With rev-vdW-DF2, we obtain for LiYI4 (#2) a V/N of 37 A^3/atom.
Calculations on Mg2HfTiN4 (#2) (P2/m atomic arrangement) with hybrid DFT (HSE06) yield a V/N of 10 A^3/atom.
Calculations on C18H16N2O4 (P-1) with HSE06+D3 yield a V/N of 10 A^3/atom. In experiments on C18H16N2O4 (P-1), the volume is 9.92 Å³/atom (293 K, diffraction).
Calculations on WO2 (#225) with LDA+U yield a V/N of 9 A^3/atom. When WO2 (P21/c) is measured, the volume is 11.09 Å³/atom (diffraction).
With PET-OMat-S (machine-learned potential), we obtain for MgB4 (#62) (ε_biax = +2.4% in the (001) plane) a V/N of 9 A^3/atom. Experimentally, unstrained MgB4 (Pnma) has a volume of 9.04 Å³/atom (diffraction).
With SevenNet-l3i5 (machine-learned potential), we obtain for Ti2Pd3NiGe3 (#38) a V/N of 15 A^3/atom.
Calculations on AuNi2InSn4 (#164) with PET-MAD-S 1.6 (machine-learned potential) yield a V/N of 21 A^3/atom.
Calculations on CrPt6Pb (#123) with OFR2 yield a V/N of 16 A^3/atom.
With DFT (r2SCAN), we obtain for LiNi2Al (#123) a V/N of 11 A^3/atom.
With DFT (PBEsol), we obtain for ZnTiCl6 (#148) a V/N of 21 A^3/atom.
Calculations on LuNi3Si2 (#191) with PET-OMAD-S (machine-learned potential) yield a V/N of 13 A^3/atom.
With PET-OMat-S (machine-learned potential), we obtain for W3Ag2Ni (#123) a V/N of 15 A^3/atom.